Computed values

Calculations on Rb4NaH5 (R-3m) with vdW-DF2 (remark: doubtful) yield a hole mass (harmonic mean over directions) of 1.682 m_e.
Calculations on Ba3 Ge3 Pb2 Sb1 Sr3 (C2, #5) with SevenNet-0 (machine-learned potential) yield a volume of 36.2 Å³/atom.
With PET-OMat-S (machine-learned potential), we obtain for Al1 N5 Sc4 (R$\bar{3}$m, #166) a volume of 10.9 Å³/atom.
Calculations on zinc-blende CdS (+3% uniaxial strain along [110]) with r2SCAN yield a volume of 25.6 Å³/atom. As measured, unstrained CdS (F-43m) has a volume of 24.81 Å³/atom (diffraction).
Calculations on C5 Ge1 Si10 (P3m1, #156) with GFN1-xTB (tight binding) yield a density of states within about 0.4 eV of the Fermi level of 0.239 states/eV per atom.
Calculations on P4 Si1 Sn1 Zn2 (I$\bar{4}$, #82) with LDA yield a lowest optical phonon at the zone centre (negative if imaginary) of 88.42 cm⁻¹.
Calculations on Al1 Ni1 Sc1 Zn1 (F$\bar{4}$3m, #216) with r2SCAN yield a density of 5.563 g/cm³, a mean distance to the nearest neighbour of 2.668 Å, a lattice constant a of 6.163 Å and a mean distance from the Ni site to its 8 nearest neighbours of 2.668 Å.
With r2SCAN, we obtain for Ca8 Ir1 (Fm$\bar{3}$m, #225) an energy of formation of -0.15 eV/atom.
Calculations on Al6 Co1 Ru1 (R3m, #160) with SevenNet-0 (machine-learned potential) yield a bulk modulus of 85 GPa.
Calculations on Cd4 Hg1 O5 (C2/m, #12) (+1.2% biaxial strain in the (001) plane) with r2SCAN (remark: doubtful: the average over energy may be far from the value at the Fermi level itself, and can even change the other way) yield a density of states within about 0.2 eV of the Fermi level of 0.221 states/eV per atom.
Calculations on Ru2As3N (Pm) with HSE06 (remark: doubtful) yield a theoretical band gap of 0.21 eV.
With PBEsol, we obtain for Ge2 Nb3 (P4/mbm, #127) a theoretical band gap of 0.00 eV.
Calculations on Ag1 Ti2 (Fmmm, #69) with optB86b-vdW yield a density of states within about 0.4 eV of the Fermi level of 0.829 states/eV per atom.
Calculations on O6 Pb2 Sn1 Ti1 (Fm$\bar{3}$m, #225) with LDA (remark: doubtful: it includes the strain energy of another functional's geometry) yield an energy of formation of -2.14 eV/atom.
With LDA, we obtain for Br4 I2 Sn3 (P$\bar{3}$m1, #164) (-1% biaxial strain in the (0001) plane) (remark: doubtful) a hole mass (harmonic mean over directions) of 1.310 m_e.
With r2SCAN, we obtain for InTaP2O8 (C2/m) an energy of formation of -2.47 eV/atom.
With HSE06, we obtain for Co5 Ru1 (P$\bar{6}$2m, #189) a density of states within about 0.2 eV of the Fermi level of 0.413 states/eV per atom, a spin polarisation near the Fermi level of -62.87 % and a largest spin moment on one atom of 2.061 μB.
With HISS, we obtain for Al1 La1 Si2 (P$\bar{3}$m1, #164) a density of states within about 0.2 eV of the Fermi level of 0.247 states/eV per atom.
With HSE06, we obtain for Mn1 Se4 Te1 Zn4 (I$\bar{4}$, #82) an elastic constant C44 of 33.24 GPa, a largest spin moment on one atom of 4.557 μB, a Poisson's ratio (Hill average) of 0.310, a longitudinal speed of sound in a polycrystal of 4.189 km/s, a transverse speed of sound in a polycrystal of 2.196 km/s and an elastic Debye temperature of 250.7 K.
Calculations on perovskite-type Mn$_4$C (+3.6% uniaxial strain along [001], other dimensions held) with r2SCAN yield a theoretical band gap of 0.00 eV.
With PBEsol, we obtain for Bi2 O5 S1 (P1, #1) a volume of 14.0 Å³/atom.
With EAM (force field), we obtain for Cu1 Ni1 Pt1 (P3m1, #156) an elastic constant C44 of 36.92 GPa, a Poisson's ratio (Hill average) of 0.366, a longitudinal speed of sound in a polycrystal of 3.843 km/s, a transverse speed of sound in a polycrystal of 1.764 km/s and an elastic Debye temperature of 253.7 K.
Calculations on Au8 In3 Sn1 (R3m, #160) with HSE06 yield an energy of formation of -0.05 eV/atom.
Calculations on Ge2 Hg1 O5 (P$\bar{1}$, #2) with r2SCAN yield an energy of formation of -1.45 eV/atom.